rhombohedral CoF$_{4}$ (space group R-3); r2SCAN+U; volume per atom: 11.8 A^3/atom
orthorhombic Rb$_{2}$Ag$_{2}$GeS$_{4}$ (space group Fddd); DFT-HSE06; calculated direct band gap: 2.93 eV
orthorhombic Gd$_{3}$Pd$_{6}$Si$_{4}$ (space group Cmmm); DFT-r2SCAN; bulk elastic modulus: 128 GPa
orthorhombic HfI$_{2}$Cl (space group Amm2); DFT-HSE06; calculated direct band gap: 1.04 eV; mass density: 4.39 g cm⁻³
CsMgP (space group P4/nmm); DFT-HSE06; magnetization M: 0.00 μ_B/atom
trigonal NaCr$_{2}$O$_{3}$ (space group P-3m1); DFT-r2SCAN; maximum magnetic moment on an individual atom: 2.71 μB; net magnetization: 0.00 T; ferromagnetic stabilization energy relative to the lowest competing magnetic order: -84 meV per magnetic atom
hexagonal RbCdSb (space group P6$_{3}$/mmc); HSEsol; volume per atom: 36.4 A^3/atom
TmNi2B2C (thulium nickel borocarbide) (space group I4/mmm); DFT-PBE; rigidity modulus: 75.3 GPa; Young's modulus: 200 GPa
orthorhombic K$_{3}$InAs$_{2}$ (space group Ibam); r2SCAN+rVV10; mass density: 3.21 g cm⁻³; formation energy with respect to competing phases: -24 meV atom⁻¹; E$_{coh}$ per atom: 2.53 eV/atom
cubic Ba$_{2}$InSbO$_{6}$ (space group Fm-3m); DFT-HSE06; calculated direct band gap: 2.74 eV
triclinic CsNiPO$_{4}$ (space group P-1); DFT-r2SCAN; mass density: 4.10 g cm⁻³; formation energy with respect to competing phases: 25 meV atom⁻¹; E$_{coh}$ per atom: 4.93 eV/atom
CaMnAs2 (space group P21/m); DFT-r2SCAN; magnetization M: 0.00 μ_B/atom
lithium lead lutetium fluoride (LiPbLuF6) (space group P-6); PBE0; formation energy per atom: -3.31 eV/atom
NH4Sn2I5 (space group I222); DFT-HSE06; calculated direct band gap: 1.05 eV
Y12Ru2Cu3Ag2 (space group Imm2), no spin; DFT-r2SCAN; volume per atom: 25.3 A^3/atom
trigonal AlVO$_{4}$ (space group P3$_{1}$21); DFT-r2SCAN; volume per atom: 15.4 A^3/atom
Rb2LiCrF6 (space group Fm-3m), double counting: following, kelvin: 600; PBEsol+DMFT at 600 K; magnetic-ion contribution to the states at the poorer edge of the DMFT gap (0 if there is no gap or a wide band sets it): 86 %; DMFT average long-lived local moment per Cr atom: 2.9 μB
tetragonal Bi$_{2}$CoFeO$_{6}$ (space group P4mm); r2SCAN+U; magnetization M: 0.10 μ_B/atom
tetragonal Zr$_{3}$Ga$_{2}$ (space group P4/mbm); DFT-PBE; volume per atom: 20.1 A^3/atom [expt.: volume = 19.94 Å³/atom (diffraction)]
LiBOF2 (space group Pna21); DFT-PBE; magnetization M: 0.00 μ_B/atom
monoclinic Ca$_{2}$MnSbO$_{6}$ (space group P2$_{1}$/c); DFT-r2SCAN; volume per atom: 11.7 A^3/atom
Ba2SrTeO6 (space group R-3); HSEsol; magnetization M: 0.00 μ_B/atom
orthorhombic SrTaF$_{7}$ (space group Cmcm); DFT-r2SCAN; magnetization M: 0.00 μ_B/atom
MnGeN2 (space group P-4m2); r2SCAN+rVV10; volume per atom: 11.5 A^3/atom
monoclinic K$_{2}$WMoO$_{6}$ (space group C2/m); r2SCAN+U; mass density: 5.99 g cm⁻³
Rb2LiWCl6 (space group P-6m2); DFT-r2SCAN; formation energy per atom: -1.72 eV/atom
rhombohedral Ba$_{2}$BC$_{2}$N$_{2}$(CN) (space group R3m); a learned potential, harmonic, on a structure that the potential relaxed and DFT didn't; frequency of the softest zone-centre optic mode with a machine-learning interatomic potential (negative when imaginary): -109 cm-1; ML-potential frequency of the top Gamma-point phonon excluding the LO shift: 2096 cm-1; lowest phonon frequency at cell-doubling wavevectors from a machine-learning potential (negative if imaginary): -101 cm-1; wavenumber of the largest imaginary mode from a machine-learned force field (written as negative, 0 if absent): -109 cm-1; highest phonon wavenumber calculated with a machine-learning force field: 2096 cm-1
Mg2Al2SbSe5 (space group P-3m1); r2SCAN+rVV10; volume per atom: 24.5 A^3/atom
Ti2SiO6 (space group Fdd2); DFT-r2SCAN; mass density: 3.60 g cm⁻³; formation energy with respect to competing phases: 136 meV atom⁻¹; E$_{coh}$ per atom: 6.54 eV/atom
PdRhSe2I2 (space group C2/m); r2SCAN with spin-orbit coupling; VBM spin splitting (r2SCAN): 0.000 meV; Rashba spin-orbit coupling strength at the top of the valence band in r2SCAN: 0.00 eV Å; spin splitting at the bottom of the conduction band with the r2SCAN meta-GGA: 0.000 meV; Rashba parameter at the conduction band minimum (r2SCAN): 0.00 eV Å; ΔE$_{valley}$ (VBM, r2SCAN): 0.000 meV
rhombohedral TlMo$_{6}$Se$_{6}$S$_{2}$ (space group R-3); DFT-r2SCAN; volume per atom: 21.7 A^3/atom
ZrVW (space group Imma); DFT-PBE; bulk elastic modulus: 179 GPa